First-principles data

[r2SCAN] double perovskite Cs₂AgInF₆ [Fm3̄m, No. 225]: proportion of the positive part of the thermal expansion coefficient α at room temperature cancelled by phonons with Grüneisen parameter γ < 0, from the r2SCAN functional = 1 %, (∂P/∂T)_V (high-T limit, r2SCAN) = 3.04 MPa/K
[r2SCAN] orthorhombic Co2 Pt1 [Immm, No. 71]: formation energy per atom = -0.05 eV atom⁻¹
[r2SCAN] TiVMn3Fe4Si3 [P3m1]: volume = 11.0 Å³ per atom
[r2SCAN] L11 CoPt [R3̄m, No. 166]: volume = 13.4 Å³ per atom; vs lab value: CoPt (P4/mmm): volume = 13.34 Å³/atom (diffraction)
[r2SCAN+rVV10] zinc-blende AgI: calculated band-gap energy = 1.75 eV; vs lab value: band gap = 2.8 eV (zincblende)
[HSE06] monoclinic O4 Sn1 Zr1 [P2/c, No. 13]: formation energy per atom = -2.60 eV atom⁻¹
[r2SCAN] rhombohedral Al4 Ni1 Zn1 [R3̄m, No. 166], spin-orbit: if heavy: minimum over directions of the phonon-limited resistivity ρ at room temperature (r2SCAN, with SOC correction if any) = 7.01 μΩ cm, resistivity anisotropy ρ_max/ρ_min (r2SCAN, with any spin-orbit correction) = 1.57, phonon-limited resistivity at 77 K from the Ziman formula (r2SCAN, including any spin-orbit correction) = 0.82 μΩ cm, d ln ρ_e-ph/dT at room temperature (r2SCAN, SOC-corrected where applicable) = 0.396 % per K, Drude relaxation time at room temperature (r2SCAN, with any spin-orbit correction) = 14.8 fs, unscreened free-carrier plasma energy (r2SCAN meta-GGA, any SOC correction included) = 6.43 eV
[r2SCAN] tetragonal As2 Fe2 Mn3 S1 [I4/mmm, No. 139]: elastic shear modulus = 47 GPa, E = 121 GPa
[Boltzmann equation in r2SCAN+U] rhombohedral B2 Mn1 Ni1 O6 [R3̄, No. 148], temperature: 300: mean phonon Γ/ω at room temperature (r2SCAN+U BTE) = 0.78 %, relative contribution of phonon coherences to the lattice thermal conductivity at room temperature (BTE, r2SCAN+U) = 1.18 %
[r2SCAN+rVV10] monoclinic Lu1 S2 [P2₁/c, No. 14], (112) facet: E_surf = 0.76 J/m^2
[r2SCAN] rhombohedral Al5 P4 Si1 [R3m, No. 160]: density = 2.26 g cm⁻³, E_compound − E_competing phases = 93 meV per atom, atomization energy per atom = 4.12 eV atom⁻¹, N(E_F) = 0.14 per eV per atom
[r2SCAN] gamma-WO₃, (001) facet (remark: may be polar): E_surf = 2.06 J/m^2
[HSE06] rhombohedral Be6 C2 Mn1 N2 [R3̄m, No. 166]: calculated band-gap energy = 2.43 eV
[r2SCAN, of the electrons alone, at long wavelengths] rhombohedral Ba1 Nb1 O6 Rb1 Ti1 [R3m, No. 160]: birefringence = 0.129, real part of the refractive index = 2.234
[HSE06] orthorhombic S5 Sn1 Y2 [Imm2, No. 44]: calculated band-gap energy = 2.44 eV
[LDA] orthorhombic Mo4 N3 Ti1 [Cccm, No. 66]: density = 8.97 g cm⁻³, E_compound − E_competing phases = 50 meV per atom, N(E_F) = 0.52 per eV per atom